Simulation summary

Crystal, Space group, System, Functional, Remark, Result, experiment
CsCl-type CdSc, -, -, PBEsol, -, theoretical bandgap energy 0.0 eV, -
B3 zinc oxide, -, -, PW91, doubtful: it includes the strain energy of another functional's geometry, E − E_WZ 7.09 meV per atom, -
rock-salt PbSe, Fm-3m, at 2 GPa, PBE, -, bulk modulus 56 GPa, "PbSe (cubic, Fm-3m) at ambient pressure: bulk modulus = 47.7 GPa (from single-crystal elastic constants)"
cubic potassium magnesium hydride, #221, -, PBEsol, -, cell parameter a 3.968 angstrom; theoretical density 1.765 g/cc; mean nearest-neighbour distance 2.148 angstrom; minimum first-shell distance around Mg 1.984 angstrom; longest Mg bond length in the first coordination shell 1.984 angstrom, a = 4.025 Å (diffraction)
α-tantalum, -, "biaxial ε_∥ = +1%, (001) plane", r2SCAN, -, atomic volume 18 Å^3/atom, unstrained Ta (Im-3m): volume = 18.01 Å³/atom (diffraction)
cubic Al2RuTi, #216, -, PBE, -, atomic volume 15 Å^3/atom, -
zinc-blende ZnSe, -, -, SCAN, -, atomic volume 22 Å^3/atom, volume = 22.55 Å³/atom (diffraction)
B2 CoAl, Pm-3m, at 3 GPa, PET-OMAD-S (machine-learned potential), without LO-TO splitting, highest-frequency Γ mode without LO–TO splitting 346 cm^-1, -
tetragonal Pd2BC2, #139, -, MACE-MPA-0 (machine-learned potential), -, atomic volume 11 Å^3/atom, -
zinc-blende GaP, F-43m, on the lattice of AlP, PW91, doubtful, conduction-band effective mass 0.31 m_0, "GaP (F-43m): electron mass = 0.25 m_e (n-type, cyclotron mass, B along [100], pulsed-field cyclotron resonance)"
rock-salt hafnium monoboride, -, -, PET-OMAD-S (machine-learned potential), -, "longitudinal acoustic velocity (polycrystalline average) 5.303 km s⁻¹; speed of sound (shear waves, polycrystal) 3.068 km s⁻¹; Debye temperature Θ_D from the average sound velocity 423.0 K", -
tetragonal ordered Ga0.5Al0.5Sb, #115, -, PBEsol, -, G_H 30.00 GPa; Hill-averaged Young's modulus 75.70 GPa; c11 98.54 GPa; c12 21.63 GPa; c13 38.96 GPa, -
tetragonal ordered AlP0.5Sb0.5, #115, -, GW (G0W0 from LDA), -, theoretical bandgap energy 1.0 eV, -
RuO2, P42/mnm, +0.5% uniaxial strain along [001], WC, -, atomic volume 10 Å^3/atom, unstrained RuO2 (P42/mnm): volume = 10.45 Å³/atom (diffraction)
fluorite-type platinum dialuminide, -, constrained to the PtGa2 lattice, PBEsol, -, "mean nearest-neighbour distance 2.564 angstrom; ⟨d_NN⟩ (Al site, 4-fold coordination) 2.564 angstrom", -
hexagonal AuLaGe, #186, "biaxial ε_∥ = +0.75%, (0001) plane", PBE, doubtful, average DOS within approximately ±0.2 eV of the Fermi level 0.117 states/eV per atom, -
hexagonal LiLaGe, #186, -, PBEsol, -, minimum optical phonon frequency ω_min at the Γ point (imaginary modes negative) 75.87 cm^-1, -
Sc2AlN3, I4/mmm, -, optB88-vdW, -, conduction-band effective mass 0.22 m_0, -
zinc-blende boron phosphide, -, "ε_[111] = +1.2%, uniaxial", PET-OMat-S (machine-learned potential), -, atomic volume 12 Å^3/atom, unstrained BP (F-43m): volume = 11.77 Å³/atom (diffraction)
rock-salt HfC, Fm-3m, +1% biaxial strain in the (001) plane, PBEsol, -, atomic volume 12 Å^3/atom, -
rhombohedral aluminum carbide, -, "biaxial ε_∥ = -1%, (0001) plane", PBEsol, -, out-of-plane strain ε_⊥ for the (0001) orientation 0.299 %, -
tetragonal GaBP2, #115, -, LDA, -, formation energy per atom -0.2 eV atom⁻¹, -
rhombohedral potassium nitrate, #160, under 16 GPa pressure, GLLB-SC, -, theoretical bandgap energy 5.2 eV, -
hexagonal NbHfN2, #187, -, PW91, -, average DOS within approximately ±0.2 eV of the Fermi level 0.339 states/eV per atom; mean magnitude of the group velocity on the Fermi surface 4.646 10⁵ m/s, -
γ-titanium aluminide, #123, -, PBEsol, -, phonon contribution to the basal-plane electrical resistivity at 300 K 16.74 μΩ cm; 300 K lattice-scattering resistivity along c 31.46 μΩ cm; electron-phonon interaction constant lambda 0.439; electronic mean free path ℓ at 300 K 5.095 nm, TiAl (phase not stated): resistivity = 48.5 μΩ cm (fused sample)
magnesium metagermanate ilmenite, -, -, SCAN, doubtful: it includes the strain energy of another functional's geometry, formation energy per atom -2.4 eV atom⁻¹, MgGeO3 (phase not stated): formation enthalpy = -1208.3 kJ/mol (298 K)
tetragonal ordered ZnS0.5Te0.5, #115, "biaxial ε_∥ = +3.6%, (001) plane", Stillinger-Weber (force field), -, atomic volume 25 Å^3/atom, -
trigonal TaNb2CN2, #156, -, r2SCAN, -, intrinsic resistivity at 300 K 23 μΩ cm, -
hcp Re, P63/mmc, +3% biaxial strain in the (10-10) plane, PBEsol, -, minimum optical phonon frequency ω_min at the Γ point (imaginary modes negative) 52.25 cm^-1, -
tetragonal Ru2GeHf, #123, -, PBE, -, "c33 361.8 GPa; c44 40.60 GPa; Poisson's ratio (Hill) 0.346; longitudinal acoustic velocity (polycrystalline average) 4.929 km s⁻¹; speed of sound (shear waves, polycrystal) 2.392 km s⁻¹; Debye temperature Θ_D from the average sound velocity 320.2 K", -
trigonal Ag2RhIr, #156, -, PBEsol, -, bulk modulus 196 GPa, -
ZrWN, P4/nmm, -, PBEsol, -, average DOS within approximately ±0.2 eV of the Fermi level 0.877 states/eV per atom, -